First-principles data

Formula; Space group; System; Method; Remark; Result; observed
rhombohedral Ta₅W₂C₇; R3̄m, rhombohedral; under an applied pressure of 10 GPa; r2SCAN+D3(BJ)-ATM; -; average DOS within approximately ±0.4 eV of the Fermi level 0.334 states/eV per atom; -
SrPd2P2; I4/mmm; -; PBEsol; -; average DOS within approximately ±0.2 eV of the Fermi level 0.367 states/eV per atom; -
orthorhombic TiMoS₅; Pmn2₁, orthorhombic; -; PET-MAD-S 1.6 (machine-learned potential); doubtful: it relaxed to a cell whose proportions differ from the given one's by over 8%; min. optical phonon freq. at Γ (imag. as negative) 29.24 cm^-1; -
AlTaO4; Cmmm; +3.6% shear strain between [100] and [001]; HSE06@PBE; -; computed lowest direct bandgap 3.738 eV; -
rhombohedral titanium monoaluminide; R3̄m, rhombohedral; -; LDA; -; "average DOS within approximately ±0.2 eV of the Fermi level 1.120 states/eV per atom; average vF 2.819 10⁵ m/s"; -
AgCuO4; Amm2; at 5 GPa; PBEsol; -; average DOS within approximately ±0.2 eV of the Fermi level 0.704 states/eV per atom; -
hexagonal rhenium ditelluride; P6₃/mmc, hexagonal; -; PBE; doubtful: it includes the strain energy of another functional's geometry; relative energy E_rel (reference: R3m structure) 0.13 meV per atom; -
trigonal CdGe₂SiTe₅; P3m1, trigonal; -; r2SCAN+rVV10; -; computed VBM–CBM gap 0.00 eV; -
LuTaO4; Pc; -; PBEsol; -; relative energy E_rel (reference: P2/c structure) 32.26 meV per atom; -
tetragonal Rb₆BiAs; P4/mmm, tetragonal; under an applied pressure of 3 GPa; PBE+D3(BJ); doubtful; orientationally averaged effective hole mass (harmonic average) 0.835 mₑ; -
cubic LiMgPdSn; F4̄3m, cubic; -; PBE; without LO-TO splitting; maximum zone-center phonon frequency (no LO-TO splitting) 360 cm^-1; -
hexagonal CoAg; P6̄m2, hexagonal; -; PBEsol; doubtful; magnetic moment 0.90 Bohr magnetons per atom; -
WAl2; Fm-3m; -; EAM (force field); -; min. optical phonon freq. at Γ (imag. as negative) 170.2 cm^-1; -
orthorhombic triiron carbide; Pnma, orthorhombic; (001) in-plane biaxial strain of -1.6%; PBEsol; -; "lattice constant a 4.871 Å; cell length b 6.561 Å; cell parameter along the c axis 4.458 Å; mass density 8.370 g cm⁻³; average nearest-neighbor distance ⟨dNN⟩ 1.950 Å; smallest first-neighbour distance of iron 1.941 Å"; "Fe3C (Pnma): a = 5.084, b = 6.75, c = 4.515 Å (220 K, diffraction, on the paper's own axes); unstrained Fe3C (orthorhombic, Pnma): density = 7.67 g/cm³"
zinc-blende TiC; F-43m; -; r2SCAN; -; volume per atom 13.1 Å^3/atom; TiC (Fm-3m): volume = 10.13 Å³/atom (diffraction)
Fe4Co3Pd; P4/mmm; -; MACE-MPA-0 (machine-learned potential); -; enthalpy of formation -0.02 eV per atom; -
rhombohedral sodium ferrite; R3̄m, rhombohedral; ferromagnetic (112̄0) sheets with alternating magnetization; LDA; -; "mass density 5.131 g cm⁻³; average nearest-neighbor distance ⟨dNN⟩ 2.002 Å"; NaFeO2 (phase not stated): density = 4.05 g/cm³
tetragonal GeBiSbSe₄; I4̄m2, tetragonal; under an applied pressure of 4 GPa; PBEsol; -; "lattice constant a 5.600 Å; cell parameter along the c axis 11.01 Å; mass density 6.921 g cm⁻³; average nearest-neighbor distance ⟨dNN⟩ 2.737 Å; smallest first-neighbour distance of antimony 2.802 Å; maximum first-shell bond length around antimony 2.838 Å"; -
orthorhombic Hf₃ZrO₈; Amm2, orthorhombic; [010]–[100] shear strain: +3.38%; PBE; -; electron band mass 0.92 mₑ; -
trigonal TaSi₃C₄; P3m1, trigonal; -; PET-OMat-S (machine-learned potential); without LO-TO splitting; maximum zone-center phonon frequency (no LO-TO splitting) 816 cm^-1; -
half-Heusler MnNiSb; F4̄3m, cubic; -; PBEsol; -; "average DOS within approximately ±0.2 eV of the Fermi level 0.240 states/eV per atom; average vF 8.179 10⁵ m/s; spin polarisation of the electronic states near the Fermi level 93.31 %; largest on-site spin moment 3.618 μ_B"; ordered moment = 3.85 μB (half-Heusler, for Mn, spin moment only, XMCD sum rules)
L12 TiCo3; Pm-3m; -; EAM (force field); without LO-TO splitting; maximum zone-center phonon frequency (no LO-TO splitting) 328 cm^-1; -
rhombohedral Hf₃Ni₄; R3̄, rhombohedral; -; PET-OMat-S (machine-learned potential); -; stiffness matrix element C44 40.02 GPa; -
tetragonal Sn₂InTaO₆; P4/mmm, tetragonal; -; revPBE; -; computed lowest direct bandgap 1.843 eV; -
orthorhombic Ta₂NbSi₆; C222, orthorhombic; -; PBE; -; "mass density 7.834 g cm⁻³; average nearest-neighbor distance ⟨dNN⟩ 2.583 Å; lattice constant a 4.807 Å; cell length b 8.329 Å; cell parameter along the c axis 6.599 Å; Nb-site bond length averaged over the 10 nearest neighbours 2.711 Å"; -
wurtzite MgSe; P63mc; -; PBE; -; volume per atom 26.9 Å^3/atom; -
rhombohedral Al₄NP₃; R3m, rhombohedral; using the Ga₄NP₃ cell parameters; GFN1-xTB (tight binding); -; stiffness matrix element C44 28.94 GPa; -
Mg3As2; Pn-3m; -; PBEsol; -; "mass density 3.160 g cm⁻³; average nearest-neighbor distance ⟨dNN⟩ 2.669 Å; lattice constant a 6.163 Å; As-site bond length averaged over the 6 nearest neighbours 2.669 Å"; "a = 6.1 Å (diffraction); Mg3As2 (D5_3, Ia-3): density = 3.165 g/cm³"
trigonal InGaAlP₃; P3m1, trigonal; -; GW (G0W0@PBE); -; computed lowest direct bandgap 1.943 eV; -
tetragonal SrHfO3; I4/mcm; -; MACE-MPA-0 (machine-learned potential); -; relative energy E_rel (reference: Pm3̄m structure) -28.39 meV per atom; -
monoclinic W₂SSe₃; P2/m, monoclinic; (001) in-plane biaxial strain of +2%; PBE+D3(BJ); -; volume per atom 19.9 Å^3/atom; -
Ba3WS6; Fm-3m; -; PET-OMAD-S (machine-learned potential); -; enthalpy of formation -1.26 eV per atom; -